First-principles data

compound  symmetry  system  measured  theory  remark  result
KLaTe2  R3m  -  -  PBEsol  -  Debye characteristic temperature from elastic data 168.2 K
MgLu3Y2  P4/mmm, tetragonal  -  -  r²SCAN  -  cell volume per atom 29.6 Å^3/atom
3R-tantalum(IV) sulfide  -  -3% strain along the [0001] axis, no transverse cell relaxation  -  HSE06+D3(BJ)  -  lowest Γ-point phonon frequency excluding acoustic modes (imaginary reported as negative) 253.4 cm-1
BaAs2N  C2/m, monoclinic  -  -  PBEsol  -  formation energy -0.28 eV/atom
rhombohedral Al4C3  R-3m  -  highest zone-centre phonon = 864 cm⁻¹ (the highest of six Raman-active modes, at room temperature, by Raman spectroscopy, on a powder)  MACE-MPA-0 (machine-learned potential)  without LO-TO splitting  highest Γ-point phonon frequency 768 cm-1
K2SrMgBi2  P-4m2  -  -  r²SCAN  doubtful  harmonic average of the effective mass of holes over crystal directions 1.743 mₑ
NbTe2  R3m  -  NbTe2 (C2/m): volume = 26.20 Å³/atom (diffraction)  r2SCAN+D3(BJ)  -  cell volume per atom 26.9 Å^3/atom
SnMoTe4  P-6m2, hexagonal  -  -  r²SCAN  -  density of states within about 0.2 eV of the Fermi energy 0.302 states/eV per atom
SrZnPdGe2  I-4m2  on the lattice of SrMgPdGe2  -  HSE06  -  computed electronic band gap 0.00 eV
InPO4 (indium(III) phosphate)  F-43m, cubic  -  -  rSCAN  -  effective mass of electrons 0.53 mₑ
MgGeBi2  I-42d, tetragonal  -  -  HSE06  -  computed electronic band gap 0.00 eV
wurtzite zinc(II) oxide  P6_3mc, hexagonal  -  volume = 11.90 Å³/atom (298 K, diffraction)  PET-OMat-S (machine-learned potential)  -  cell volume per atom 12.4 Å^3/atom